Computed values

formula & space group & functional & remark & result & experimental value \\
\hline
GdThIr2H4 & Amm2 & r²SCAN & the magnetic order is undecided & magnetic moment per atom 0.00 μ_B/atom & - \\
trigonal SrPb2Sb2 & P-3m1, no. 164 & HSE06 & - & magnetic moment per atom 0.00 μ_B/atom & - \\
Pd2HgTl & Fm-3m & PBEsol & - & magnetic moment per atom 0.00 μ_B/atom & - \\
wolframite-type MgMoO4 & - & r2SCAN+rVV10 & - & atomic volume 10.8 A^3/atom & MgMoO4 (C2/m): volume = 13.23 Å³/atom (293 K, diffraction) \\